Simulation summary

Crystal & Space group & Case & Method & Remark & Highest-frequency Γ mode without LO–TO splitting [1/cm] & observed \\
\hline
Mg$_2$Cd$_3$SeTe$_4$ & No. 160 & +2.4% biaxial strain in (10$\bar{1}$0), no Poisson relaxation & r2SCAN meta-GGA & without LO-TO splitting & 283 & - \\
Sc$_6$TaNbO$_2$ & No. 225 & - & SevenNet-0 (machine-learned potential) & without LO-TO splitting & 447 & - \\
LaNiO$_2$ & No. 123 & -3% biaxial strain in (100), no Poisson relaxation & SevenNet-0 (machine-learned potential) & without LO-TO splitting & 507 & - \\
CaCd$_2$ZnSe$_4$ & No. 160 & - & MACE-MPA-0 (machine-learned potential) & without LO-TO splitting & 235 & - \\
Nb$_3$Mo$_2$Co & No. 123 & - & DFT (PBEsol) & without LO-TO splitting & 249 & - \\
WMo$_2$S$_4$Te$_2$ & No. 8 & - & PET-OMat-S+D3(BJ) (machine-learned potential) & without LO-TO splitting & 431 & - \\
HfCu$_3$S$_4$ & No. 215 & - & MACE-MPA-0 (machine-learned potential) & without LO-TO splitting & 373 & - \\
ScCuPb & F-43m & - & DFT-LDA & without LO-TO splitting & 221 & - \\
T′-La$_2$CuO$_4$ & No. 139 & -1.5% (100) biaxial strain & HISS & without LO-TO splitting & 530 & unstrained La2CuO4 (Cmce): highest zone-centre phonon 684 cm⁻¹ (10 K, infrared reflectance with Kramers-Kronig analysis) \\
Ba2CdSeO6 & Fm-3m & - & HSE06 hybrid DFT & without LO-TO splitting & 730 & - \\
MnCo$_2$Ga$_3$ & No. 123 & - & PET-OMat-S (machine-learned potential) & without LO-TO splitting & 246 & - \\
Sc2ZnAl3 & R-3m & - & DFT (PBEsol) & without LO-TO splitting & 452 & - \\
Mn$_6$SSe$_2$Te$_3$ & No. 6 & lattice fixed to that of Mg$_6$SSe$_2$Te$_3$ & r2SCAN meta-GGA & without LO-TO splitting & 263 & - \\
Y6AlGaSe4 & C2/m & +1% biaxial strain in the (001) plane & DFT (PBEsol) & without LO-TO splitting & 295 & - \\
RbKO$_2$ & No. 15 & uniaxially strained by +0.75% along [001] & r2SCAN meta-GGA & without LO-TO splitting & 834 & - \\
wurtzite AlAs & P63mc & +1.2% uniaxial strain along [0001] & r2SCAN meta-GGA & without LO-TO splitting & 360 & unstrained AlAs (zinc blende, F-43m): highest zone-centre phonon 363 cm⁻¹ (Raman) \\